DFT results

InGa3P4 (Amm2, No. 38), substitutional Te on the P site (Te(P)) (next to 4 Ga), 1 in 16 by r²SCAN => lattice constant a 3.978 Å, b lattice parameter 7.952 Å, c 11.26 Å, avg. dopant–NN distance (4 neighbors) 2.717 Å, lattice volume change on a per-atom basis 3.140 %
YScAs(100) surface (P4/nmm, No. 129), 6.1 Å film by HSE => computed band gap 0.0 eV
ZrSnS2Se2 (Cm), neutral S-on-Sn antisite, 24-atom cell, from the pure elements by PET-OMAD-S (machine-learned potential) => formation enthalpy 2.1 eV
Ti5WRu6, (001)-oriented slab, about 13 Å thick ({110} on the underlying cubic axes), with Al for the outermost Ru by SG4 => work function φ 4.5 eV
B20 NiSi (P213, No. 198), substitutional Fe on the Ni site (Fe(Ni)), 1 in 16 by LAK (remark: doubtful: it includes the strain energy of another functional's geometry) => substitution energy E_sub 0.2 eV
Sr7In3O2 (P2/m, No. 10) by r²SCAN => lattice constant a 5.120 Å, b lattice parameter 5.256 Å, c 12.99 Å
Au3In3Sb (R-3, No. 148) by HSE => computed band gap 0.0 eV
SnPt2Se6 (P-31m, No. 162), 2D slab, 1 layer by HSEsol => electron affinity 4.1 eV
GaB4As5(100) surface (Imm2, No. 44), 3.5 Å film by WC => computed band gap 1.5 eV
SiGe (P21/m, No. 11) by SevenNet-l3i5 (machine-learned potential) => V/N 22 Å3/atom
NbSnSe4 (C2/m, No. 12), 2D slab, 1 layer by r²SCAN+D3(BJ) => average nearest-neighbor distance ⟨d_NN⟩ 2.627 Å, geometric thickness (center to center of the outermost atoms) 3.108 Å, lattice constant a 3.658 Å, b lattice parameter 6.705 Å
Ta3In, (110)-oriented slab, about 7 Å thick by LDA => work function φ 5.0 eV
ScRhAu2 (P4/mmm, No. 123), substitutional W on the Sc site (W(Sc)), 1 in 8 by r²SCAN => lattice constant a 3.985 Å, c 4.169 Å, avg. dopant–NN distance (12 neighbors) 2.819 Å, lattice volume change on a per-atom basis 0.035 %
Au4ZnGe(010) surface (Fddd, No. 70), 11.3 Å film by r²SCAN => near-Fermi-level density of states (DOS, window half-width ≈ 0.2 eV) 0.389 states/eV per atom
In5GaP3As3 (Pmm2, No. 25), substitutional Te on the P site (Te(P)) (site 3 of 3), 1 in 6 by HSE (remark: doubtful) => substitution energy E_sub 0.9 eV
MoWOsTe4 (P-1, No. 2) by mBEEF (remark: doubtful: it includes the strain energy of another functional's geometry) => energy of mixing ΔE_mix (reference states: Mo2OsTe4 and W2OsTe4, both in space group P-1) -3.879 meV per atom
TeBiCl (Cmc21, No. 36) by rev-vdW-DF2 => electron band mass 0.18 m_0; vs experiment: TeBiCl (P63mc): electron mass 0.191 m_e (doped, in the basal plane, Shubnikov-de Haas oscillations)
LiBa2AlS4 (P21/m, No. 11), substitutional P on the S site (P(S)) (site 1 of 3), 1 in 16 by r²SCAN => lattice constant a 7.229 Å, b lattice parameter 7.007 Å, c 8.301 Å, avg. dopant–NN distance (2 neighbors) 2.476 Å, lattice volume change on a per-atom basis 0.728 %
In6Al7 (R-3m, No. 166) by mBEEF (remark: doubtful) => near-Fermi-level density of states (DOS, window half-width ≈ 0.4 eV) 0.380 states/eV per atom
RbLiZnSe2 (I-4m2), Sb substituting for Se, 1 in 18 by HSE => lattice constant a 4.177 Å, c 14.42 Å, avg. dopant–NN distance (4 neighbors) 2.750 Å, lattice volume change on a per-atom basis 1.608 %
Ta4NbC5 (I4/m) by SevenNet-l3i5 (machine-learned potential) => G_Hill 159.2 GPa, Hill Young's modulus E_H 409.7 GPa, stiffness matrix element C11 610.8 GPa, stiffness matrix element C12 200.6 GPa, stiffness matrix element C13 151.5 GPa, stiffness matrix element C33 658.8 GPa
As5Te7I (P1, No. 1), neutral I-on-Te antisite defect (I(Te)) (site 3 of 7), 26-atom cell by HSE06+D3(BJ) (remark: doubtful: a hybrid seldom loses a moment, so this one has probably kept a false state from its start) => computed largest energy gap near the Fermi level 0.268 eV, computed occupied-unoccupied gap 0.000 eV, total spin magnetic moment of the cell 0.000 μ_B, maximum site-projected spin moment 0.000 μ_B
Hf5Al11 (P4mm, No. 99), substitutional Zn on the Al site (Zn(Al)) (site 2 of 7), 1 in 22 by OFR2 => near-Fermi-level density of states (DOS, window half-width ≈ 0.4 eV) 0.360 states/eV per atom
Fe2Co3Ga (P-3m1, No. 164) by GGA-PBEsol => polycrystalline transverse sound velocity 3.408 km/s, Θ_D (elastic) 506.9 K